{"compound": "SnSiO₄(010) slab", "space_group": "Cmmm", "system": "12.9 Å thick", "method": "HSE06@PBE", "ionization potential (IP) [eV]": 8.60}
{"compound": "Sb₂Se₃", "space_group": "Pnma", "system": "two-dimensional (2D) nanosheet, 2L", "method": "HSE06@PBE", "ionization potential (IP) [eV]": 5.25, "expt.": "Sb2Se3 (orthorhombic, Pbnm setting, Pnma): ionisation energy 5.13 eV ((100) face, XPS valence band edge and secondary electron cut-off)"}
{"compound": "BaBiO₂Br(100) slab", "space_group": "I4mm", "system": "8.1 Å thick", "method": "DFT (PBE)", "ionization potential (IP) [eV]": 4.84}
{"compound": "Ga₃PAs₂(101̄0) slab", "space_group": "P6₃mc", "system": "3.4 Å thick", "method": "HSE06@PBE", "ionization potential (IP) [eV]": 5.72}